Computed values

Crystal & Symmetry & Case & Functional & V/N [Å³/atom] & measured \\
\hline
Hf2Li & I4/mmm & - & GGA-PBE & 21.1 & - \\
hcp Mg & P6$_3$/mmc & - & GGA-PBEsol & 22.5 & volume = 23.79 Å³/atom (diffraction) \\
tetragonal Al$_3$Co & P4/mmm & - & PET-OMat-S (machine-learned potential) & 14.2 & - \\
ScCl3 & Pm-3m & - & MS2 & 30.7 & ScCl3 (R-3): volume = 26.11 Å³/atom (293 K, diffraction) \\
trigonal CdH$_2$O$_2$ & P-3m1 & -2.4% isotropic strain within the (0001) plane & PET-MAD-S 1.6+D3(BJ) (machine-learned potential) & 9.5 & unstrained CdH2O2 (Cm): volume = 9.85 Å³/atom (diffraction) \\
1T-S$_2$Sn & - & - & r2SCAN+D3(BJ) & 23.0 & - \\
tetragonal Al$_2$GaP$_3$ & I-4m2 & +1.6% uniaxial deformation along [001] & DFT-LDA & 20.2 & - \\
rhombohedral GaN$_2$Sc & R-3m & - & PET-OMAD-S (machine-learned potential) & 10.3 & - \\
tetragonal Pb$_2$S$_3$Sn & I4/mmm & - & GGA-PBEsol & 25.0 & - \\
α-CsCl & Pm-3m & at 3 GPa & PET-OMAD-S (machine-learned potential) & 29.7 & CsCl (Pm-3m) at ambient pressure: volume = 34.84 Å³/atom (diffraction) \\
trigonal CN$_2$Zr$_3$ & P-3m1 & - & GGA-PBEsol & 12.1 & - \\
tetragonal CdMgS$_2$ & P-4m2 & +3% isotropic strain within the (001) plane & PET-OMAD-S (machine-learned potential) & 23.9 & - \\
cubic F$_2$Pb & Fm-3m & - & GGA-PBEsol & 17.1 & volume = 17.38 Å³/atom (diffraction) \\
rock-salt MgSe & Fm-3m & - & SCAN & 20.4 & - \\
CsCl-type AuMg & - & - & optB88-vdW & 18.0 & volume = 17.48 Å³/atom (diffraction) \\
B2 LuMg & Pm-3m & - & PET-OMAD-S (machine-learned potential) & 24.6 & volume = 25.33 Å³/atom (diffraction) \\